DFT results

Q: What does DFT-PBEsol give for In6Al2Sb7As (No. 8)?
A: The average volume per atom is 32.3 Å3/atom.

Task: estimate the DFT-PBE result for Nb3Ta3CP5 (No. 155).
Answer: average volume per atom 18.5 Å3/atom

Q: What does MACE-MPA-0 (machine-learned potential) give for HgAs2O6 (No. 162)?
A: The average volume per atom is 12.1 Å3/atom.
As measured, HgAs2O6 (P-31m) has a volume of 11.28 Å³/atom (293 K, diffraction).

Task: estimate the DFT-PBEsol result for ordered Zr0.5Ti0.5O2 (No. 11).
Answer: average volume per atom 11.4 Å3/atom

Q: What does DFT (r2SCAN) give for CuAu-I Ga0.5Al0.5As?
A: The average volume per atom is 22.8 Å3/atom.

Q: What does SevenNet-0 (machine-learned potential) give for ThS (No. 225)?
A: The average volume per atom is 23.3 Å3/atom.
Measurements on it find a volume of 22.80 Å³/atom (diffraction).

Q: What does AM05 give for Zr4SiN3 (No. 10)?
A: The average volume per atom is 13.8 Å3/atom.

Q: What does rev-vdW-DF2 give for Pb4AgO4Cl (No. 85)?
A: The average volume per atom is 21.5 Å3/atom.
Measurements on Pb4AgO4Cl (P4/n) find a volume of 21.02 Å³/atom (diffraction).

Q: What does DFT-PBE give for Hf2CN (No. 123)?
A: The average volume per atom is 12.1 Å3/atom.

Task: estimate the DFT-PBE result for ordered Ga0.5Al0.5N (No. 166).
Answer: average volume per atom 9.1 Å3/atom

Task: estimate the DFT-PBE result for Ta3B2 (No. 127).
Answer: average volume per atom 12.7 Å3/atom

Task: estimate the DFT-PBE result for SnInAu (No. 12).
Answer: average volume per atom 24.8 Å3/atom